Computed values

Within PET-OMat-S (machine-learned potential), δ-VN (at the lattice parameters of TiN) is found to have a Hill-averaged shear modulus GH of 143.5 GPa, a Hill-averaged Young's modulus of 347.1 GPa, a stiffness matrix element C11 of 371.5 GPa, a stiffness matrix element C12 of 112.8 GPa, a stiffness matrix element C44 of 153.8 GPa and a Hill-averaged Poisson ratio of 0.209. When VN (Fm-3m) is measured, the C11 is 533 GPa (film, line-focus acoustic microscopy), the C12 is 135 GPa (film, line-focus acoustic microscopy), the C44 is 133 GPa (film, line-focus acoustic microscopy) and the Poisson's ratio is 0.256 (film, VRH average of measured elastic constants). When unstrained VN (NaCl type, Fm-3m) is measured, the shear modulus is 142 GPa and the Young's modulus is 357 GPa.
Within MACE-MPA-0+D3(BJ) (machine-learned potential), TiCe3O8 (C2/m, #12) is found to have a Hill-averaged shear modulus GH of 53.52 GPa, a Hill-averaged Young's modulus of 147.6 GPa, a Hill-averaged Poisson ratio of 0.379, a longitudinal wave velocity of the polycrystalline aggregate of 6.413 km/s, a transverse sound velocity vt of the polycrystalline aggregate of 2.830 km/s and a θD from the mean sound velocity of 411.5 K.
RuCuAl4 (P4/mmm) was studied in PET-OMAD-S (machine-learned potential), where its Hill-averaged shear modulus GH equals 56.73 GPa, its Hill-averaged Young's modulus equals 145.3 GPa, its stiffness matrix element C11 equals 202.9 GPa, its stiffness matrix element C12 equals 40.99 GPa, its stiffness matrix element C13 equals 65.51 GPa and its stiffness matrix element C33 equals 255.6 GPa.
Within PET-OMAD-S (machine-learned potential), B2 NiTi (Pm-3m) is found to have a Hill-averaged shear modulus GH of 30.17 GPa, a Hill-averaged Young's modulus of 85.20 GPa, a stiffness matrix element C11 of 178.1 GPa, a stiffness matrix element C12 of 152.7 GPa and a stiffness matrix element C44 of 53.19 GPa. In experiments on it, the Young's modulus is 83 GPa (austenite, approximate), the C11 is 180 GPa (B2), the C12 is 150 GPa (B2) and the C44 is 40 GPa (B2). In experiments on NiTi (phase not stated), the shear modulus is 27 GPa (parent (austenite) phase).
Within GFN1-xTB (tight binding), AlGa4P5 (R3m, #160) is found to have a Hill-averaged shear modulus GH of 38.97 GPa, a Hill-averaged Young's modulus of 98.31 GPa, a stiffness matrix element C11 of 127.3 GPa, a stiffness matrix element C12 of 43.12 GPa, a stiffness matrix element C13 of 35.28 GPa and a stiffness matrix element C33 of 135.5 GPa.
Within MACE-MPA-0 (machine-learned potential), Sn2Cu3Ni3 (Pm, #6) is found to have a Hill-averaged shear modulus GH of 48.06 GPa, a Hill-averaged Young's modulus of 128.5 GPa, a Hill-averaged Poisson ratio of 0.337, a longitudinal wave velocity of the polycrystalline aggregate of 4.597 km/s, a transverse sound velocity vt of the polycrystalline aggregate of 2.281 km/s and a θD from the mean sound velocity of 319.5 K.
Within r2SCAN, inverse spinel SnCd2O4 (Imma, #74) is found to have a Hill-averaged shear modulus GH of 41.43 GPa, a Hill-averaged Young's modulus of 112.9 GPa, a relative energy vs. the Pbam polymorph of 29.12 meV/atom, a Hill-averaged Poisson ratio of 0.363 and a longitudinal wave velocity of the polycrystalline aggregate of 5.294 km/s.
Within MACE-MPA-0 (machine-learned potential), CrTi2N3 (P-3m1, #164) is found to have a Hill-averaged shear modulus GH of 131.9 GPa, a Hill-averaged Young's modulus of 335.1 GPa, a stiffness matrix element C11 of 429.4 GPa, a stiffness matrix element C12 of 163.8 GPa, a stiffness matrix element C13 of 159.3 GPa and a stiffness matrix element C33 of 372.8 GPa.
Within AM05, CdS (P63mc, #186) (at the lattice parameters of CdSe) is found to have a Hill-averaged shear modulus GH of 18.96 GPa, a Hill-averaged Young's modulus of 46.51 GPa, a stiffness matrix element C11 of 55.97 GPa, a stiffness matrix element C12 of 17.53 GPa and a stiffness matrix element C13 of 12.44 GPa. Experimentally, unstrained CdS (P63mc) has a C11 of 83.1 GPa (single crystal, 298 K) and a C12 of 50.4 GPa (single crystal, 298 K). Experimentally, unstrained CdS (hexagonal, P63mc) has a shear modulus of 15 GPa (293 K, polycrystal average from single-crystal data), a Young's modulus of 42 GPa (293 K, polycrystal average from single-crystal data) and a C13 of 46.2 GPa (single crystal).
Within PET-OMat-S (machine-learned potential), L12 Ga3Sc is found to have a Hill-averaged shear modulus GH of 34.97 GPa, a Hill-averaged Young's modulus of 90.36 GPa, a stiffness matrix element C11 of 126.0 GPa, a stiffness matrix element C12 of 45.51 GPa, a stiffness matrix element C44 of 31.83 GPa and a Hill-averaged Poisson ratio of 0.292.
Zn5SSe2Te2 (R3m) was studied in Stillinger-Weber (force field), where its Hill-averaged shear modulus GH equals 35.47 GPa, its Hill-averaged Young's modulus equals 93.69 GPa, its stiffness matrix element C11 equals 154.9 GPa, its stiffness matrix element C12 equals 72.68 GPa, its stiffness matrix element C13 equals 53.72 GPa and its stiffness matrix element C33 equals 123.1 GPa.
layered RhLiO2 (R-3m, #166) was studied in MACE-MPA-0 (machine-learned potential), where its Hill-averaged shear modulus GH equals 41.39 GPa, its Hill-averaged Young's modulus equals 111.2 GPa, its stiffness matrix element C11 equals 205.9 GPa, its stiffness matrix element C12 equals 115.6 GPa, its stiffness matrix element C13 equals 69.32 GPa and its stiffness matrix element C33 equals 167.8 GPa.
VMn3O8 (Pmmm) was studied in MACE-MPA-0 (machine-learned potential), where its Hill-averaged shear modulus GH equals 75.34 GPa and its Hill-averaged Young's modulus equals 190.6 GPa.
Within GFN1-xTB (tight binding), GaAs is found to have a Hill-averaged shear modulus GH of 29.40 GPa, a Hill-averaged Young's modulus of 75.06 GPa, a stiffness matrix element C11 of 83.68 GPa, a stiffness matrix element C12 of 42.18 GPa, a stiffness matrix element C44 of 37.13 GPa and a Hill-averaged Poisson ratio of 0.277. In experiments on GaAs (F-43m), the shear modulus is 46.6 GPa, the Young's modulus is 123 GPa, the C11 is 122.1 GPa (zincblende), the C12 is 53.76 GPa (300 K), the C44 is 59.44 GPa (single crystal, 300 K) and the Poisson's ratio is 0.244 (isotropic average of measured elastic constants).
Ti2NbAl9 (C2/m) was studied in MACE-MPA-0 (machine-learned potential), where its Hill-averaged shear modulus GH equals 95.35 GPa, its Hill-averaged Young's modulus equals 232.1 GPa, its Hill-averaged Poisson ratio equals 0.217, its longitudinal wave velocity of the polycrystalline aggregate equals 8.280 km/s, its transverse sound velocity vt of the polycrystalline aggregate equals 4.978 km/s and its θD from the mean sound velocity equals 657.2 K.
Within PET-MAD-S 1.6 (machine-learned potential), HfSiC2 (Cm, #8) is found to have a Hill-averaged shear modulus GH of 71.56 GPa, a Hill-averaged Young's modulus of 187.4 GPa, a Hill-averaged Poisson ratio of 0.309, a longitudinal wave velocity of the polycrystalline aggregate of 5.955 km/s, a transverse sound velocity vt of the polycrystalline aggregate of 3.129 km/s and a θD from the mean sound velocity of 441.9 K.